According to r²SCAN, trigonal SrGe2S2 (P-3m1) has a total magnetic moment per atom of 0.0 Bohr magnetons per atom.
At the r²SCAN level, tetragonal Mg2Pd (I4/mcm) shows a D_calc of 4.55 g/cm³ and a DOS at the Fermi level of 0.22 per eV per atom.
At the HSE06 level, Sr2VN3 (C2/c) shows a calculated band gap of 2.5 eV.
According to LDA, rhombohedral SrBi2Te4 (R-3m) has a D_calc of 7.19 g/cm³.
According to PBEsol, orthorhombic CaNiGe (Pnma) (wavelength: 350, thickness: 10) has a CIE 1976 colour parameter b* of -1, a chroma in the L*a*b* color space of 3, a solar absorptance αs (flat surface) of 45 %, a light transmittance τv of a layer of thickness 10 nm under daylight illumination of 34 %, a hyperbolic bandwidth of 0.00 eV and a 350 nm reflectivity contrast between light polarizations of 3 points.
At the r²SCAN level, cubic ZrRuSb (F-43m) shows a phonon-limited resistivity at 300 K along the most conductive direction (r2SCAN) of 62.81 μΩ·cm.
At the r²SCAN level, hexagonal SrPt2Cd3 (P6/mmm) (non-spin-polarized) shows a D_calc of 10.24 g/cm³, a cohesive energy Ec of 3.31 eV/atom and a DOS at the Fermi level of 0.389 per eV per atom.
At the G0W0 with spin-orbit coupling level, triclinic ordered BaSe0.5S1.5 (P1) shows a calculated band gap of 2.8 eV.
At the r2SCAN, from the optical spectrum level, tetragonal HfTa8 (I4/mmm) (wavelength: 885, thickness: 10) shows a plasma frequency of the Drude term of 6.25 eV.
According to r2SCAN+rVV10, Tl2Se3(PF6)2 (P-1) has a D_calc of 4.64 g/cm³, a formation energy ΔEcp relative to the most competing phases of 31 meV atom⁻¹ and a cohesive energy Ec of 3.88 eV/atom.
At the isotropic Eliashberg theory in PBEsol level, rhombohedral Zr4CN3 (R-3m) shows a superconducting transition temperature from isotropic Eliashberg theory of 4.8 K.
According to r2SCAN+rVV10, K2InSb2 (Cmcm) has a mean atomic volume of 38 A^3/atom.
According to r2SCAN+rVV10 with independent particles and HSE06's gap, where absorption reaches 1 per μm, Ga3AlSb4 (I-42m) (remark: by direct transitions alone, 0.15 eV above the indirect gap) has a photon energy at which the absorption coefficient reaches 1 μm⁻¹ of 1.22 eV.
According to r²SCAN, orthorhombic K2AgNbO4 (Amm2) has a ΔHf of -2.1 eV/atom.
According to r²SCAN, rhombohedral CsBiF6 (R-3) has a mean atomic volume of 19 A^3/atom. When it is measured, the volume is 18.78 Å³/atom (diffraction).
According to r²SCAN, orthorhombic CaPa2N4 (Cmcm) has a D_calc of 8.49 g/cm³, a formation energy ΔEcp relative to the most competing phases of 111 meV atom⁻¹ and a cohesive energy Ec of 6.56 eV/atom.